DFT results

Experiment gives Cs3CoI5 (Pnma) a volume of 47.30 Å³/atom (diffraction). When Cs<sub>3</sub>CoI<sub>5</sub> (P-43m) is calculated with PBE, the volume per atom is 58.8 A^3/atom.

We ran r2SCAN+U+rVV10 on BaCrO3 (Cc) and found that its volume per atom is 13.7 A^3/atom.

In the lab, SbSeI (Pnma) shows a volume of 31.15 Å³/atom (diffraction). When SbSeI (I41md) is calculated with r²SCAN, the volume per atom is 35.5 A^3/atom.

We ran r²SCAN on ZrCr<sub>2</sub>B<sub>6</sub> (P6/mmm) and found that its volume per atom is 8.7 A^3/atom.

We ran r2SCAN+U+rVV10 on CoMo(OH)<sub>6</sub> (P2<sub>1</sub>) and found that its volume per atom is 8.4 A^3/atom.

When KTl<sub>2</sub>TaTe<sub>4</sub> (I-42m) is calculated with r2SCAN+rVV10, the volume per atom is 36.2 A^3/atom.

When AgMoO2F4 (P-1) is calculated with HSE06, the volume per atom is 17.2 A^3/atom.

Measurements on AgGaS2 (I-42d) find a volume of 21.30 Å³/atom (diffraction). When AgGaS<sub>2</sub> (silver thiogallate) (P-4m2) is calculated with HSE06, the volume per atom is 21.7 A^3/atom.

When Li<sub>2</sub>BeGeO<sub>4</sub> (Pc) is calculated with r2SCAN+rVV10, the volume per atom is 9.2 A^3/atom.

When AgNO3 (Pbca) is measured, the volume is 12.97 Å³/atom (diffraction). We ran r²SCAN on AgNO<sub>3</sub> (silver nitrate) (P6<sub>3</sub>/m) and found that its volume per atom is 12.7 A^3/atom.

We ran r²SCAN on LiBH<sub>4</sub> (lithium borohydride) (Ama2) and found that its volume per atom is 8.3 A^3/atom.

In experiments on CaCO3 (R-3c), the volume is 12.26 Å³/atom (diffraction). When CaCO<sub>3</sub> (calcium carbonate) (P2<sub>1</sub>) is calculated with r²SCAN, the volume per atom is 11.9 A^3/atom.

Experiment gives Rb2AgVS4 (Fddd) a volume of 28.16 Å³/atom (diffraction). When Rb2AgVS4 (Fddd) is calculated with r2SCAN+rVV10, the volume per atom is 27.4 A^3/atom.

We ran r²SCAN on BaIr<sub>2</sub>Zn (R-3m) and found that its volume per atom is 19.3 A^3/atom.

When CrVTeBr3 (Ima2) is calculated with r2SCAN+U+rVV10, the volume per atom is 26.3 A^3/atom.

We ran r2SCAN+rVV10 on PbTa<sub>2</sub>O<sub>5</sub>F<sub>2</sub> (Fmm2) and found that its volume per atom is 12.6 A^3/atom.